Relaxed structures from a DFT study of Co on Ga's site in Ga2O3 (R-3c)

They can include metastable forms and reference structures, such as a clean host or a free molecule. Learned potentials proposed many of the starting structures, and made any amorphous part.

A periodic cell (CoGa75O114, charge +3, atomic moments summing to 2.8 μB), relaxed in r2SCAN:
190
Lattice="7.4783 10.0743 4.4812 12.4638 -1.4392 -4.4812 -4.9855 11.5135 -4.4812" pbc="T T T"
O 8.216 8.688 -7.736
O 5.92 10.131 -7.739
O 8.317 11.406 -7.74
Co 7.482 10.075 -6.871
Ga 7.462 7.149 -6.416
Ga 10.026 11.524 -6.417
Ga 4.955 11.558 -6.413
O 9.207 4.475 -5.613
O 6.492 5.75 -5.597
O 11.472 5.768 -5.601
O 4.247 7.077 -5.607
O 9.199 7.101 -5.63
O 1.756 8.773 -5.601
O 6.771 8.794 -5.615
O 11.693 8.775 -5.607
O 4.048 10.074 -5.632
O 8.945 10.103 -5.616
O 6.725 11.333 -5.614
O 1.767 11.381 -5.612
O 11.722 11.383 -5.597
O 4.227 13.097 -5.596
O 9.197 13.051 -5.631
O 6.5 14.375 -5.607
O 11.468 14.372 -5.612
O 9.215 15.686 -5.601
Ga 7.478 4.31 -4.769
Ga 12.459 4.324 -4.78
Ga 0.011 8.639 -4.78
Ga 4.965 8.641 -4.752
Ga 9.98 8.614 -4.752
Ga 2.488 12.962 -4.768
Ga 7.497 12.972 -4.753
Ga 12.475 12.956 -4.768
Ga 9.971 17.264 -4.78
Ga 12.432 1.454 -4.211
Ga 9.974 5.745 -4.179
Ga 4.983 5.757 -4.179
Ga -2.46 10.098 -4.213
Ga 2.483 10.082 -4.179
Ga 12.469 10.072 -4.179
Ga 4.988 14.399 -4.178
Ga 9.984 14.401 -4.18
Ga 12.47 18.672 -4.215
Ga 7.48 10.077 -4.072
O 8.512 -0.025 -3.377
O 10.719 1.275 -3.355
O 8.24 3.002 -3.361
O 13.209 2.981 -3.361
O 5.972 4.325 -3.356
O 10.954 4.306 -3.365
O 3.25 5.635 -3.356
O 8.239 5.627 -3.365
O 13.216 5.614 -3.356
O 0.748 7.339 -3.357
O 5.759 7.345 -3.385
O 10.722 7.323 -3.361
O 3.475 8.646 -3.361
O 8.462 8.626 -3.363
O 13.441 8.633 -3.356
O -1.528 8.662 -3.362
O 0.746 9.952 -3.364
O 5.733 9.951 -3.361
O 10.706 9.951 -3.385
O 3.249 11.643 -3.365
O 13.215 11.645 -3.356
O -1.759 11.671 -3.356
O 8.245 11.652 -3.362
O 5.975 12.933 -3.384
O 0.974 12.955 -3.36
O 10.953 12.958 -3.365
O -1.781 14.235 -3.377
O 3.253 14.258 -3.356
O 8.244 14.26 -3.361
O 13.227 14.271 -3.36
O 5.75 15.96 -3.356
O 10.74 15.97 -3.365
O 15.713 16.019 -3.378
O 8.477 17.275 -3.356
O 13.482 17.28 -3.356
O 10.761 18.585 -3.362
Ga 4.996 2.885 -2.54
Ga 9.967 2.891 -2.527
Ga 14.944 2.882 -2.543
Ga -2.481 7.209 -2.543
Ga 2.489 7.2 -2.532
Ga 7.483 7.183 -2.521
Ga 12.466 7.191 -2.531
Ga 0.014 11.515 -2.527
Ga 4.974 11.521 -2.52
Ga 9.984 11.525 -2.521
Ga 14.949 11.52 -2.541
Ga 2.495 15.823 -2.54
Ga 7.487 15.836 -2.532
Ga 12.46 15.823 -2.526
Ga 9.979 20.137 -2.543
Ga 5.015 -0.008 -1.962
Ga 17.446 12.983 -1.963
Ga -0.02 17.253 -1.964
Ga 2.489 4.32 -1.941
Ga 7.483 4.318 -1.939
Ga 12.459 4.317 -1.94
Ga 0.003 8.643 -1.94
Ga 4.985 8.635 -1.927
Ga 9.976 8.636 -1.928
Ga 14.96 8.632 -1.941
Ga 2.492 12.953 -1.938
Ga 7.48 12.957 -1.928
Ga 12.465 12.957 -1.938
Ga 4.991 17.276 -1.941
Ga 9.979 17.267 -1.94
O 4.272 1.564 -1.13
O 1.495 2.85 -1.081
O 6.502 2.884 -1.119
O -0.763 4.181 -1.122
O 4.22 4.177 -1.11
O 9.22 4.191 -1.116
O 1.731 5.883 -1.117
O 6.721 5.89 -1.119
O 11.711 5.887 -1.114
O 16.705 5.884 -1.124
O 4.005 7.196 -1.12
O 8.992 7.198 -1.111
O 13.986 7.193 -1.116
O 1.737 8.506 -1.115
O 6.726 8.509 -1.118
O 11.712 8.507 -1.118
O 16.73 8.505 -1.081
O 4.232 10.206 -1.11
O 9.214 10.206 -1.118
O 14.22 10.202 -1.11
O 1.514 11.511 -1.116
O 6.5 11.512 -1.117
O 11.485 11.512 -1.119
O 16.455 11.555 -1.13
O 4.234 12.827 -1.118
O 9.216 12.824 -1.111
O 14.198 12.825 -1.118
O 1.741 14.519 -1.118
O 6.724 14.525 -1.119
O 11.707 14.525 -1.116
O 4.001 15.849 -1.11
O 8.993 15.834 -1.115
O 1.712 17.11 -1.13
O 6.725 17.151 -1.117
O 4.216 18.872 -1.081
O 6.498 20.161 -1.122
Ga 2.568 1.452 -0.354
Ga 17.403 10.136 -0.356
Ga 2.468 18.641 -0.356
Ga 4.982 5.753 -0.304
Ga 9.975 5.757 -0.288
Ga 2.492 10.075 -0.288
Ga 7.48 10.076 -0.292
Ga 12.474 10.074 -0.302
Ga 4.986 14.401 -0.303
Ga 9.974 14.395 -0.287
Ga 4.993 2.887 0.296
Ga 2.486 7.197 0.297
Ga 7.483 7.195 0.297
Ga 12.47 7.192 0.298
Ga 4.984 11.514 0.298
Ga 9.974 11.519 0.298
Ga 14.951 11.517 0.296
Ga 2.497 15.825 0.296
Ga 7.484 15.839 0.297
O 5.737 4.447 1.119
O 3.469 5.754 1.118
O 8.462 5.765 1.14
O 5.749 7.066 1.13
O 10.73 7.066 1.134
O 3.248 8.766 1.133
O 8.239 8.769 1.14
O 13.229 8.763 1.119
O 5.969 10.072 1.14
O 10.953 10.082 1.13
O 3.255 11.382 1.14
O 8.232 11.386 1.141
O 13.228 11.38 1.12
O 5.739 13.08 1.13
O 10.724 13.082 1.139
O 3.477 14.401 1.119
O 8.462 14.396 1.133
O 5.743 15.711 1.118
Ga 4.982 8.626 1.927
Ga 9.985 8.639 1.928
Ga 7.473 12.963 1.929
Ga 7.479 10.075 2.528
O 6.533 8.635 3.406
O 9.201 9.975 3.406
O 6.706 11.615 3.407

A periodic cell (CoGa31O48, charge +3, net moment 3 μB), relaxed in HSE06:
80
Lattice="-4.9855 -8.6352 0 -9.971 0 0 -4.9855 -2.8784 -8.9624" pbc="T T T"
Ga -14.953 -8.635 -8.66
Ga -10.041 -8.595 -8.722
Ga -7.478 -4.403 -8.724
Ga -12.392 -4.276 -8.717
O -13.924 -10.08 -7.868
O -16.717 -8.801 -7.868
O -11.738 -8.778 -7.851
O -9.236 -7.086 -7.862
O -14.217 -7.019 -7.868
O -6.465 -5.781 -7.854
O -11.486 -5.73 -7.863
O -9.185 -4.457 -7.862
O -11.701 -2.71 -7.849
O -9.203 -10.165 -7.687
O -14.166 -4.218 -7.676
O -6.535 -2.899 -7.686
Ga -12.466 -7.156 -7.038
Ga -7.508 -7.221 -7.04
Ga -9.929 -2.896 -7.04
Co -4.979 -2.886 -6.768
Ga -17.347 -10.095 -6.398
Ga -12.49 -9.98 -6.397
Ga -15.018 -5.833 -6.398
Ga -9.969 -5.758 -6.426
O -8.259 -8.565 -5.671
O -13.249 -5.841 -5.666
O -8.391 -2.876 -5.674
O -10.742 -10.254 -5.593
O -15.648 -10.213 -5.6
O -13.243 -8.455 -5.599
O -15.968 -7.246 -5.6
O -10.963 -7.199 -5.623
O -8.222 -5.902 -5.625
O -10.72 -4.177 -5.624
O -5.687 -4.185 -5.589
O -13.472 -2.837 -5.589
Ga -9.96 -8.625 -4.789
Ga -12.454 -4.332 -4.787
Ga -7.491 -4.319 -4.789
Ga -14.954 -8.636 -4.739
Ga -12.46 -7.206 -4.191
Ga -7.467 -7.191 -4.191
Ga -9.978 -2.875 -4.191
Ga -4.983 -2.879 -4.058
O -11.476 -8.645 -3.386
O -9.193 -7.335 -3.385
O -11.723 -5.637 -3.381
O -6.716 -5.618 -3.386
O -8.988 -4.298 -3.385
O -3.998 -4.333 -3.352
O -11.714 -3.008 -3.386
O -6.735 -3.005 -3.351
O -4.216 -1.299 -3.351
O -6.496 -8.639 -3.348
O -14.199 -7.323 -3.345
O -9.21 -1.309 -3.346
Ga -9.968 -5.759 -2.593
Ga -5 -5.767 -2.565
Ga -2.473 -1.45 -2.565
Ga -7.477 -1.42 -2.561
Ga -9.926 -8.653 -1.962
Ga -12.498 -4.349 -1.961
Ga -7.485 -4.272 -1.962
Ga -14.956 -8.635 -1.926
O -10.652 -7.08 -1.152
O -8.484 -5.689 -1.153
O -10.771 -4.509 -1.154
O -8.185 -8.77 -1.081
O -13.232 -8.72 -1.053
O -5.777 -7.103 -1.055
O -13.471 -5.801 -1.079
O -5.75 -4.448 -1.145
O -3.247 -2.763 -1.144
O -8.256 -2.704 -1.079
O -10.906 -1.453 -1.059
O -5.959 -1.432 -1.143
Ga -12.346 -7.173 -0.389
Ga -7.557 -7.11 -0.389
Ga -10.009 -2.992 -0.39
Ga -4.986 -2.879 -0.304

A periodic cell (CoGa31O48, charge +2, net moment 2 μB), relaxed in HSE06 with forces of up to 0.14 eV/Å left:
80
Lattice="-4.9855 -8.6352 0 -9.971 0 0 -4.9855 -2.8784 -8.9624" pbc="T T T"
Ga -14.962 -8.621 -8.665
Ga -10.006 -8.635 -8.691
Ga -7.461 -4.357 -8.692
Ga -12.48 -4.297 -8.654
O -13.935 -10.082 -7.868
O -16.726 -8.796 -7.861
O -11.724 -8.79 -7.857
O -9.229 -7.094 -7.85
O -14.198 -7.036 -7.858
O -6.485 -5.775 -7.851
O -11.489 -5.743 -7.851
O -9.188 -4.451 -7.852
O -11.714 -2.721 -7.854
O -14.235 -4.336 -7.767
O -9.15 -10.214 -7.701
O -6.534 -2.859 -7.708
Ga -12.454 -7.182 -7.025
Ga -7.493 -7.203 -7.03
Ga -9.954 -2.894 -7.038
Co -4.979 -2.869 -6.857
Ga -17.401 -10.083 -6.415
Ga -12.487 -10.034 -6.426
Ga -14.956 -5.778 -6.442
Ga -9.967 -5.76 -6.426
O -10.732 -10.257 -5.621
O -15.684 -10.207 -5.611
O -13.226 -8.493 -5.605
O -8.236 -8.534 -5.628
O -15.938 -7.202 -5.613
O -10.944 -7.208 -5.616
O -13.223 -5.891 -5.611
O -8.224 -5.885 -5.618
O -10.729 -4.187 -5.622
O -5.682 -4.15 -5.606
O -13.483 -2.874 -5.622
O -8.431 -2.877 -5.643
Ga -14.955 -8.628 -4.764
Ga -9.945 -8.616 -4.773
Ga -12.452 -4.352 -4.781
Ga -7.502 -4.307 -4.781
Ga -12.464 -7.207 -4.191
Ga -7.462 -7.187 -4.2
Ga -9.981 -2.866 -4.196
Ga -4.976 -2.884 -4.075
O -11.467 -8.649 -3.392
O -6.496 -8.629 -3.362
O -9.191 -7.326 -3.367
O -11.716 -5.638 -3.36
O -6.713 -5.607 -3.393
O -8.991 -4.294 -3.379
O -11.722 -3.011 -3.398
O -6.727 -2.994 -3.356
O -9.212 -1.305 -3.358
O -4.21 -1.305 -3.354
O -14.198 -7.324 -3.348
O -3.999 -4.336 -3.346
Ga -5.001 -5.771 -2.55
Ga -9.966 -5.747 -2.576
Ga -2.462 -1.449 -2.554
Ga -7.48 -1.414 -2.538
Ga -7.48 -4.269 -1.95
Ga -9.935 -8.654 -1.942
Ga -14.958 -8.638 -1.935
Ga -12.487 -4.337 -1.937
O -8.194 -8.756 -1.076
O -13.222 -8.74 -1.101
O -10.668 -7.074 -1.141
O -5.768 -7.088 -1.089
O -13.46 -5.805 -1.071
O -8.477 -5.696 -1.149
O -10.751 -4.467 -1.132
O -5.748 -4.452 -1.134
O -3.255 -2.759 -1.132
O -8.255 -2.715 -1.092
O -10.951 -1.451 -1.126
O -5.966 -1.427 -1.123
Ga -12.369 -7.205 -0.374
Ga -7.537 -7.113 -0.385
Ga -9.999 -2.909 -0.34
Ga -4.994 -2.876 -0.298

A periodic cell (CoGa31O48, charge +1, net moment 1 μB), relaxed in HSE06:
80
Lattice="-4.9855 -8.6352 0 -9.971 0 0 -4.9855 -2.8784 -8.9624" pbc="T T T"
Ga -9.978 -8.656 -8.654
Ga -14.955 -8.637 -8.675
Ga -12.474 -4.302 -8.655
Ga -7.455 -4.319 -8.657
O -13.951 -10.086 -7.857
O -16.709 -8.775 -7.858
O -14.199 -7.044 -7.859
O -9.064 -10.151 -7.782
O -11.715 -8.769 -7.848
O -9.221 -7.079 -7.844
O -6.486 -5.766 -7.849
O -11.488 -5.746 -7.846
O -9.197 -4.446 -7.844
O -14.223 -4.349 -7.78
O -6.613 -2.781 -7.779
O -11.706 -2.737 -7.847
Ga -12.458 -7.19 -7.024
Ga -7.483 -7.198 -7.023
Ga -9.964 -2.885 -7.025
Co -4.984 -2.881 -6.877
Ga -17.439 -10.072 -6.443
Ga -12.468 -10.069 -6.442
Ga -14.954 -5.768 -6.445
Ga -9.968 -5.759 -6.431
O -15.712 -10.206 -5.613
O -10.7 -10.24 -5.64
O -13.219 -8.511 -5.611
O -8.229 -8.516 -5.613
O -15.933 -7.195 -5.611
O -10.946 -7.204 -5.607
O -13.225 -5.89 -5.613
O -8.227 -5.883 -5.608
O -10.734 -4.191 -5.61
O -5.718 -4.15 -5.641
O -13.488 -2.881 -5.639
O -8.452 -2.873 -5.613
Ga -14.954 -8.637 -4.777
Ga -9.946 -8.621 -4.779
Ga -12.461 -4.346 -4.778
Ga -7.5 -4.307 -4.778
Ga -12.462 -7.211 -4.189
Ga -7.464 -7.189 -4.189
Ga -9.98 -2.872 -4.191
Ga -4.983 -2.878 -4.109
O -11.467 -8.654 -3.39
O -6.495 -8.633 -3.362
O -14.195 -7.326 -3.36
O -9.198 -7.327 -3.361
O -11.715 -5.637 -3.361
O -6.712 -5.605 -3.39
O -8.993 -4.305 -3.362
O -4.007 -4.33 -3.365
O -11.726 -3.01 -3.39
O -6.727 -2.999 -3.364
O -9.215 -1.31 -3.361
O -4.214 -1.308 -3.364
Ga -9.969 -5.758 -2.553
Ga -4.993 -5.768 -2.533
Ga -7.48 -1.427 -2.533
Ga -2.476 -1.444 -2.534
Ga -14.955 -8.637 -1.943
Ga -9.953 -8.641 -1.939
Ga -12.474 -4.331 -1.939
Ga -7.48 -4.302 -1.94
O -13.215 -8.762 -1.121
O -8.209 -8.766 -1.095
O -10.712 -7.074 -1.13
O -5.748 -7.071 -1.122
O -13.453 -5.779 -1.095
O -8.46 -5.743 -1.131
O -10.735 -4.461 -1.131
O -5.743 -4.45 -1.127
O -3.246 -2.757 -1.127
O -8.246 -2.733 -1.097
O -10.946 -1.447 -1.121
O -5.961 -1.437 -1.126
Ga -12.438 -7.208 -0.32
Ga -7.479 -7.17 -0.321
Ga -9.991 -2.896 -0.321
Ga -4.984 -2.881 -0.298

A periodic cell (CoGa31O48, charge -1, net moment 3 μB), relaxed in HSE06:
80
Lattice="-4.9855 -8.6352 0 -9.971 0 0 -4.9855 -2.8784 -8.9624" pbc="T T T"
Ga -14.954 -8.636 -8.666
Ga -9.96 -8.632 -8.659
Ga -12.462 -4.327 -8.659
Ga -7.482 -4.313 -8.659
O -8.925 -10.005 -7.876
O -14.167 -4.537 -7.876
O -6.812 -2.729 -7.875
O -13.998 -10.065 -7.839
O -11.697 -8.757 -7.843
O -16.668 -8.747 -7.84
O -14.196 -7.094 -7.839
O -9.205 -7.055 -7.841
O -11.476 -5.77 -7.842
O -6.504 -5.755 -7.843
O -9.224 -4.445 -7.841
O -11.704 -2.758 -7.842
Co -4.983 -2.88 -7.072
Ga -12.469 -7.204 -7.016
Ga -7.466 -7.2 -7.016
Ga -9.971 -2.87 -7.016
Ga -17.479 -10.088 -6.435
Ga -12.436 -10.096 -6.435
Ga -9.969 -5.758 -6.43
Ga -14.949 -5.725 -6.435
O -15.72 -10.206 -5.601
O -10.745 -10.17 -5.559
O -13.215 -8.519 -5.6
O -8.232 -8.503 -5.597
O -15.929 -7.189 -5.6
O -10.949 -7.192 -5.598
O -13.213 -5.894 -5.598
O -8.236 -5.891 -5.598
O -10.723 -4.195 -5.598
O -5.762 -4.228 -5.559
O -13.401 -2.881 -5.559
O -8.463 -2.882 -5.596
Ga -14.955 -8.637 -4.791
Ga -9.972 -8.633 -4.773
Ga -12.457 -4.319 -4.773
Ga -7.478 -4.324 -4.773
Ga -12.464 -7.197 -4.187
Ga -7.474 -7.199 -4.187
Ga -9.967 -2.877 -4.187
Ga -4.983 -2.88 -4.247
O -6.495 -8.637 -3.364
O -14.198 -7.324 -3.364
O -9.214 -7.319 -3.365
O -11.7 -5.627 -3.365
O -8.991 -4.324 -3.366
O -4.002 -4.313 -3.36
O -6.714 -3.01 -3.359
O -9.213 -1.308 -3.363
O -4.232 -1.312 -3.359
O -11.491 -8.625 -3.341
O -6.725 -5.642 -3.339
O -11.689 -3.004 -3.34
Ga -9.969 -5.758 -2.531
Ga -4.975 -5.752 -2.537
Ga -7.475 -1.45 -2.537
Ga -2.499 -1.437 -2.537
Ga -9.979 -8.639 -1.95
Ga -12.458 -4.309 -1.95
Ga -14.954 -8.636 -1.944
Ga -7.469 -4.328 -1.95
O -13.22 -8.771 -1.12
O -8.248 -8.766 -1.145
O -10.735 -7.069 -1.123
O -5.737 -7.07 -1.12
O -8.453 -5.767 -1.122
O -13.432 -5.745 -1.144
O -5.735 -4.451 -1.117
O -10.719 -4.443 -1.123
O -8.226 -2.767 -1.145
O -3.249 -2.75 -1.117
O -10.951 -1.437 -1.12
O -5.965 -1.444 -1.117
Ga -12.471 -7.186 -0.289
Ga -7.481 -7.212 -0.289
Ga -9.953 -2.877 -0.289
Ga -4.984 -2.88 -0.297

A periodic cell (CoGa31O48, charge +4, net moment 2 μB), relaxed in HSE06 with forces of up to 0.15 eV/Å left:
80
Lattice="-4.9855 -8.6352 0 -9.971 0 0 -4.9855 -2.8784 -8.9624" pbc="T T T"
Ga -14.908 -8.607 -8.674
Ga -10.055 -8.551 -8.708
Ga -12.313 -4.252 -8.736
Ga -7.438 -4.309 -8.672
O -13.942 -10.073 -7.869
O -16.694 -8.728 -7.938
O -9.216 -7.046 -7.871
O -9.168 -4.452 -7.856
O -11.624 -2.65 -7.94
O -11.751 -8.741 -7.827
O -14.214 -6.967 -7.838
O -11.48 -5.712 -7.842
O -6.398 -5.701 -7.816
O -6.625 -2.771 -7.765
O -9.254 -10.052 -7.675
O -13.839 -3.978 -7.256
Ga -7.495 -7.171 -7.063
Ga -12.467 -7.149 -7.025
Ga -9.91 -2.909 -7.038
Co -5.186 -2.774 -6.748
Ga -17.262 -10.024 -6.602
Ga -12.553 -10.002 -6.423
Ga -9.98 -5.779 -6.429
Ga -15.012 -5.839 -6.327
O -13.424 -3.215 -6.129
O -8.323 -8.684 -5.801
O -15.696 -10.226 -5.619
O -13.27 -8.494 -5.582
O -16.005 -7.26 -5.589
O -10.965 -7.219 -5.613
O -13.26 -5.922 -5.578
O -8.232 -5.94 -5.618
O -10.741 -4.211 -5.625
O -5.763 -4.129 -5.585
O -8.463 -2.875 -5.619
O -10.792 -10.269 -5.513
Ga -9.949 -8.626 -4.8
Ga -7.568 -4.335 -4.775
Ga -14.98 -8.668 -4.728
Ga -12.392 -4.467 -4.706
Ga -12.483 -7.265 -4.19
Ga -9.996 -2.885 -4.2
Ga -7.439 -7.163 -4.148
Ga -5.123 -2.922 -3.893
O -11.475 -8.67 -3.37
O -6.525 -8.651 -3.36
O -9.178 -7.373 -3.417
O -6.709 -5.589 -3.389
O -9.019 -4.322 -3.371
O -4.017 -4.333 -3.394
O -11.755 -3.03 -3.435
O -4.21 -1.366 -3.423
O -14.218 -7.35 -3.33
O -11.732 -5.689 -3.342
O -6.84 -3.004 -3.289
O -9.258 -1.32 -3.33
Ga -9.958 -5.786 -2.589
Ga -2.482 -1.465 -2.555
Ga -5.004 -5.788 -2.545
Ga -7.534 -1.393 -2.538
Ga -9.916 -8.659 -1.974
Ga -14.976 -8.626 -1.911
Ga -12.491 -4.334 -1.938
Ga -7.498 -4.267 -1.902
O -10.63 -7.068 -1.196
O -10.756 -4.494 -1.16
O -5.929 -1.442 -1.16
O -8.19 -8.766 -1.111
O -5.756 -7.056 -1.088
O -13.468 -5.77 -1.099
O -8.461 -5.708 -1.13
O -5.737 -4.413 -1.141
O -3.213 -2.749 -1.143
O -10.91 -1.438 -1.059
O -13.233 -8.723 -1.044
O -8.268 -2.671 -1.019
Ga -12.336 -7.145 -0.5
Ga -10.032 -2.979 -0.404
Ga -7.506 -7.15 -0.34
Ga -4.938 -2.855 -0.29

A periodic cell (CoGa31O48, charge -2, net moment 2 μB), relaxed in HSE06:
80
Lattice="-4.9855 -8.6352 0 -9.971 0 0 -4.9855 -2.8784 -8.9624" pbc="T T T"
Ga -14.954 -8.637 -8.665
Ga -9.964 -8.634 -8.658
Ga -12.461 -4.323 -8.658
Ga -7.479 -4.316 -8.657
O -8.926 -10.007 -7.877
O -14.168 -4.535 -7.873
O -6.808 -2.73 -7.871
O -13.999 -10.067 -7.842
O -11.698 -8.757 -7.839
O -16.667 -8.746 -7.84
O -14.195 -7.094 -7.839
O -9.207 -7.058 -7.841
O -11.478 -5.769 -7.844
O -6.504 -5.757 -7.842
O -9.221 -4.444 -7.84
O -11.703 -2.756 -7.84
Co -4.982 -2.88 -7.078
Ga -12.469 -7.203 -7.015
Ga -7.466 -7.2 -7.015
Ga -9.97 -2.87 -7.015
Ga -17.479 -10.089 -6.435
Ga -12.433 -10.097 -6.433
Ga -9.969 -5.759 -6.43
Ga -14.95 -5.723 -6.434
O -15.72 -10.206 -5.603
O -10.742 -10.171 -5.56
O -13.215 -8.52 -5.603
O -8.23 -8.506 -5.599
O -15.928 -7.188 -5.599
O -10.947 -7.192 -5.595
O -13.215 -5.894 -5.6
O -8.236 -5.89 -5.599
O -10.724 -4.196 -5.6
O -5.763 -4.226 -5.559
O -13.405 -2.882 -5.565
O -8.461 -2.878 -5.596
Ga -14.954 -8.637 -4.793
Ga -9.969 -8.632 -4.773
Ga -12.459 -4.32 -4.776
Ga -7.48 -4.322 -4.774
Ga -4.985 -2.879 -4.252
Ga -12.464 -7.198 -4.186
Ga -7.473 -7.199 -4.186
Ga -9.969 -2.876 -4.187
O -6.496 -8.638 -3.365
O -14.197 -7.324 -3.363
O -9.215 -7.32 -3.366
O -11.702 -5.625 -3.366
O -8.991 -4.324 -3.37
O -4.002 -4.312 -3.363
O -6.713 -3.012 -3.358
O -9.214 -1.308 -3.362
O -4.235 -1.312 -3.359
O -11.492 -8.626 -3.341
O -6.725 -5.641 -3.338
O -11.692 -3.003 -3.342
Ga -9.969 -5.757 -2.533
Ga -4.973 -5.751 -2.539
Ga -7.476 -1.452 -2.539
Ga -2.501 -1.435 -2.539
Ga -14.954 -8.637 -1.942
Ga -9.982 -8.639 -1.948
Ga -12.457 -4.306 -1.949
Ga -7.467 -4.33 -1.948
O -13.219 -8.773 -1.119
O -8.248 -8.767 -1.144
O -10.738 -7.068 -1.122
O -5.735 -7.07 -1.119
O -8.451 -5.768 -1.119
O -13.432 -5.742 -1.143
O -5.733 -4.451 -1.116
O -10.716 -4.441 -1.124
O -8.225 -2.769 -1.145
O -3.25 -2.749 -1.116
O -10.95 -1.436 -1.116
O -5.966 -1.444 -1.113
Ga -12.476 -7.187 -0.29
Ga -7.478 -7.215 -0.289
Ga -9.952 -2.874 -0.289
Ga -4.982 -2.88 -0.296

A periodic cell (CoGa31O48, charge +4, net moment 4 μB), relaxed in HSE06:
80
Lattice="-4.9855 -8.6352 0 -9.971 0 0 -4.9855 -2.8784 -8.9624" pbc="T T T"
Ga -14.95 -8.63 -8.655
Ga -10.045 -8.594 -8.725
Ga -7.481 -4.412 -8.725
Ga -12.416 -4.276 -8.7
O -13.918 -10.079 -7.869
O -16.717 -8.803 -7.869
O -11.737 -8.78 -7.851
O -9.236 -7.086 -7.864
O -14.215 -7.019 -7.867
O -6.468 -5.783 -7.858
O -11.486 -5.728 -7.858
O -9.187 -4.458 -7.863
O -11.7 -2.711 -7.843
O -9.198 -10.173 -7.696
O -14.18 -4.232 -7.667
O -6.531 -2.909 -7.682
Ga -9.923 -2.891 -7.058
Ga -12.465 -7.16 -7.044
Ga -7.503 -7.218 -7.047
Co -4.966 -2.913 -6.773
Ga -17.348 -10.094 -6.403
Ga -12.48 -9.98 -6.399
Ga -15.006 -5.827 -6.407
Ga -9.969 -5.764 -6.434
O -8.257 -8.565 -5.667
O -13.243 -5.855 -5.652
O -8.392 -2.878 -5.674
O -10.728 -10.258 -5.603
O -15.646 -10.221 -5.602
O -13.242 -8.461 -5.599
O -15.967 -7.245 -5.605
O -10.964 -7.201 -5.622
O -8.223 -5.901 -5.629
O -10.722 -4.178 -5.616
O -5.683 -4.19 -5.585
O -13.473 -2.836 -5.591
Ga -9.961 -8.625 -4.792
Ga -12.468 -4.332 -4.796
Ga -7.485 -4.322 -4.788
Ga -14.95 -8.633 -4.74
Ga -12.463 -7.205 -4.199
Ga -7.467 -7.191 -4.197
Ga -9.961 -2.874 -4.19
Ga -4.987 -2.876 -4.059
O -11.475 -8.639 -3.386
O -6.493 -8.637 -3.353
O -9.194 -7.334 -3.387
O -11.718 -5.626 -3.375
O -6.717 -5.617 -3.388
O -8.983 -4.297 -3.386
O -3.989 -4.329 -3.352
O -11.71 -3.002 -3.401
O -6.737 -3.001 -3.353
O -14.198 -7.321 -3.346
O -9.209 -1.303 -3.345
O -4.214 -1.298 -3.347
Ga -9.959 -5.754 -2.583
Ga -5.003 -5.765 -2.562
Ga -2.476 -1.442 -2.552
Ga -7.477 -1.418 -2.547
Ga -9.933 -8.655 -1.956
Ga -7.484 -4.267 -1.955
Ga -14.956 -8.636 -1.916
Ga -12.507 -4.353 -1.939
O -10.651 -7.076 -1.152
O -8.486 -5.685 -1.153
O -10.771 -4.502 -1.156
O -8.19 -8.772 -1.079
O -5.78 -7.105 -1.056
O -13.475 -5.803 -1.08
O -5.75 -4.449 -1.147
O -3.255 -2.763 -1.145
O -8.259 -2.7 -1.078
O -10.922 -1.456 -1.075
O -5.969 -1.425 -1.136
O -13.234 -8.717 -1.05
Ga -12.345 -7.173 -0.391
Ga -7.558 -7.108 -0.391
Ga -10.01 -2.981 -0.382
Ga -5.001 -2.874 -0.312

A periodic cell (CoGa31O48, charge +4), relaxed in DD-RSH-CAM with forces of up to 0.24 eV/Å left:
80
Lattice="-4.9855 -8.6352 0 -9.971 0 0 -4.9855 -2.8784 -8.9624" pbc="T T T"
Ga -14.886 -8.605 -8.69
Ga -10.073 -8.512 -8.691
Ga -12.305 -4.268 -8.715
Ga -7.396 -4.225 -8.662
O -11.547 -2.678 -7.977
O -16.693 -8.743 -7.928
O -9.181 -7.035 -7.871
O -9.126 -4.468 -7.867
O -13.971 -10.056 -7.848
O -11.762 -8.699 -7.831
O -14.228 -6.962 -7.838
O -11.454 -5.725 -7.833
O -6.379 -5.662 -7.836
O -6.707 -2.686 -7.739
O -9.256 -9.808 -7.401
O -13.794 -3.934 -7.304
Ga -7.433 -7.096 -7.163
Ga -12.485 -7.141 -7.02
Ga -9.848 -2.953 -7.041
Ga -17.133 -10.144 -6.658
Co -5.158 -2.756 -6.69
Ga -12.554 -10.033 -6.421
Ga -9.977 -5.806 -6.423
Ga -15.026 -5.826 -6.309
O -8.705 -9.131 -6.228
O -13.369 -3.21 -6.133
O -15.687 -10.227 -5.582
O -13.284 -8.503 -5.569
O -16.072 -7.297 -5.608
O -10.979 -7.232 -5.609
O -8.222 -5.992 -5.626
O -13.274 -5.932 -5.584
O -10.729 -4.226 -5.631
O -5.766 -4.172 -5.575
O -8.495 -2.902 -5.592
O -10.9 -10.294 -5.44
Ga -7.55 -4.339 -4.781
Ga -14.982 -8.674 -4.712
Ga -10.123 -8.69 -4.734
Ga -12.407 -4.451 -4.742
Ga -12.521 -7.246 -4.195
Ga -9.981 -2.903 -4.196
Ga -7.414 -7.101 -4.074
Ga -5.154 -2.925 -3.941
O -9.18 -7.403 -3.479
O -6.544 -8.642 -3.378
O -11.736 -5.674 -3.365
O -9.009 -4.351 -3.375
O -4.013 -4.312 -3.409
O -11.74 -3.023 -3.43
O -4.222 -1.358 -3.442
O -11.514 -8.64 -3.326
O -14.242 -7.335 -3.326
O -6.689 -5.57 -3.349
O -6.847 -3.015 -3.261
O -9.261 -1.318 -3.318
Ga -9.961 -5.796 -2.605
Ga -4.97 -5.755 -2.503
Ga -2.491 -1.457 -2.549
Ga -7.542 -1.406 -2.518
Ga -9.907 -8.665 -1.955
Ga -12.465 -4.303 -1.979
Ga -14.96 -8.609 -1.898
Ga -7.486 -4.28 -1.894
O -10.612 -7.056 -1.221
O -10.743 -4.489 -1.159
O -3.192 -2.736 -1.157
O -8.184 -8.749 -1.128
O -13.441 -5.744 -1.114
O -8.44 -5.73 -1.125
O -5.714 -4.398 -1.131
O -10.895 -1.417 -1.058
O -5.919 -1.439 -1.148
O -13.214 -8.708 -1.042
O -5.716 -7.038 -1.047
O -8.257 -2.67 -1.011
Ga -12.319 -7.127 -0.555
Ga -10.022 -2.968 -0.407
Ga -7.471 -7.162 -0.267
Ga -4.902 -2.84 -0.295
